Calculated properties

In4CdZnSe8 [C2], uniaxial strain ∥ [001]: +1%, transverse dimensions constant by HSE06@PBE => calculated smallest direct gap 1.738 eV
Pb2ZnSe3 [P3m1] by rev-vdW-DF2 => calculated smallest direct gap 1.248 eV
α-CsCl [Pm-3m], at 1 gigapascals by LDA => calculated smallest direct gap 4.919 eV; vs measured: CsCl (Pm-3m) at ambient pressure: band gap = 8.3 eV
Sn3Cd3Zn2O8 [C2] by PBEsol => calculated smallest direct gap 0.971 eV
Ag4OS [P-43m] by PBEsol => calculated smallest direct gap 0.795 eV
SnSe, sheet, +3% biaxial strain in its plane by HSE06 (remark: doubtful: the k-points may have missed a band edge, or a crossing of bands) => calculated smallest direct gap 1.439 eV
Sc4CdZnO8 [F-43m] by rSCAN => calculated smallest direct gap 3.618 eV
Hf2Zr2SnS10 [P-3m1], +1.5% biaxial strain in the (0001) plane, other dimensions held by PBE0@PBE => calculated smallest direct gap 3.217 eV
ordered Zn0.5Cd0.5Te [P-4m2], +3.6% equibiaxial strain in (001) by GW (G₀W₀@PBE) => calculated smallest direct gap 1.690 eV
anti-Ruddlesden-Popper Sr4Sb2O [I4/mmm] by WC => calculated smallest direct gap 1.093 eV
Mo2W2S7Se [Pm], (001) plane strained biaxially by -2.4%, remaining dimensions unchanged by vdW-DF2 => calculated smallest direct gap 1.378 eV
Sc2Ge2Te5 [P-3m1], uniaxial strain ∥ [1-100]: -4.5%, transverse dimensions constant by PW91 => calculated smallest direct gap 0.612 eV
Ga3InSe3S [P3m1], uniaxial strain ∥ [0001]: +1.5%, transverse dimensions constant by PBE+D3(BJ) => calculated smallest direct gap 0.890 eV
CuAgCl2 [R-3m], at 4 gigapascals by PBE (remark: doubtful: the gap is so narrow that the bands may be crossed or inverted) => calculated smallest direct gap 0.202 eV
Sn2LaKO6 [P4/mmm] by r2SCAN => calculated smallest direct gap 2.843 eV
Zn2MgO3 [P-3m1], +4.5% equibiaxial strain in (0001) by HSE06@PBE => calculated smallest direct gap 3.425 eV; vs measured: Zn2MgO3 (alloy, P63mc): band gap = 3.99 eV (film, optical transmission)
wurtzite AlN [P6_3mc] by PBE => calculated smallest direct gap 4.091 eV; vs measured: band gap = 6.02 eV (wurtzite, 298 K)
In2GeSiO7 [Cm] by LDA => calculated smallest direct gap 2.125 eV
MgAl2O4 [R3m], -1.5% biaxial strain in the (0001) plane by HSE06@PBE => calculated smallest direct gap 6.315 eV
GaInY2O6 [P-6m2], (0001) plane strained biaxially by +2%, remaining dimensions unchanged by PBEsol => calculated smallest direct gap 2.454 eV
ordered Sn0.75Ge0.25O2 [Cm] by PBE => calculated smallest direct gap 1.542 eV
ordered Cd0.75Zn0.25Se [P3m1], -0.75% equibiaxial strain in (0001) by HSE06@PBE => calculated smallest direct gap 1.489 eV
ScGe2SbSe5, two-dimensional (2D) nanosheet by GLLB-SC => calculated smallest direct gap 1.237 eV
MgCdS2 [R3m] by HSE06@PBE => calculated smallest direct gap 2.894 eV